Simulation summary

Compound  Space group  System  Functional  Calculated smallest valence-to-conduction band gap at the same k-point [eV]  expt.
cubic calcium difluoride  -  uniaxial strain ε = -0.75% along [110]  r²SCAN  8.243  unstrained CaF2 (Fm-3m): smallest direct gap 12.1 eV (far-UV reflectance)
HfZrGeSnO8  I-4  -  HSE06@PBE  5.122  -